- monoclinic Au3CuSn4 (100) [No. 12], t_film = 16.1 Å: revPBE+D3(BJ) theoretical E_gap 0.0 eV
- trigonal CdZnSSe (11-20) [No. 156], t_film = 4.1 Å: PET-OMAD-S (machine-learned potential) γ_surf 0.3 J/m²
- monoclinic TiIrO4 (010) [No. 14], t_film = 6.9 Å: PW91 density of electronic states g(E) within roughly 0.2 eV on either side of the Fermi level 0.535 states/eV per atom
- trigonal ScGe2SbTe5 [No. 156]: rVV10 lattice parameter a 4.284 Å, c-axis lattice parameter 17.28 Å, calculated density 5.743 g/cm3, nearest-neighbor distance averaged over all atoms 2.963 Å, mean Ge–neighbor distance (6 nearest neighbors) 3.058 Å
- 3C-SiC (110) [No. 216], H-capped slab of thickness 10.8 Å: DFT-PBE ionization potential 5.1 eV
- diamond cubic Si (110) [No. 227], H-capped slab of thickness 7.7 Å: DFT-HSE06 ionization potential 5.2 eV
- NiGa2S4, neutral Ga monovacancy (V_Ga) in a sheet, 28-atom supercell: DFT-r2SCAN vertical distance between the top and bottom atoms 8.726 Å, average outward breathing displacement of the defect's nearest neighbours -0.218 Å, greatest distance moved by any host atom 0.340 Å
- ZrTe5, neutral Te monovacancy (V_Te) (next to 1 Te and 2 Zr) in a sheet, 36-atom supercell: DFT-PBEsol (remark: doubtful: the k-points may have missed a band edge, or a crossing of bands) ionization potential 4.6 eV
- rutile (TiO2), (110)-oriented surface, t_film = 16.2 Å: PBE0+D3(BJ)-ATM ionization potential 8.8 eV; vs expt.: ionisation energy 7.67 eV (single crystal, (110) face, UPS work function plus XPS valence-band edge)
- monoclinic Bi4S4BrCl3 [No. 6]: LAK (remark: doubtful: it includes the strain energy of another functional's geometry) enthalpy of mixing ΔH_mix from the Pnma end members BiSBr and BiSCl 2.266 meV per atom
- monoclinic HfTiNb4Mn2P4 [No. 6]: RPBE (remark: doubtful: it includes the strain energy of another functional's geometry) formation enthalpy -0.8 eV atom⁻¹
- orthorhombic Ta2NbCN2 (010) [No. 38], t_film = 9.1 Å: BLYP theoretical E_gap 0.0 eV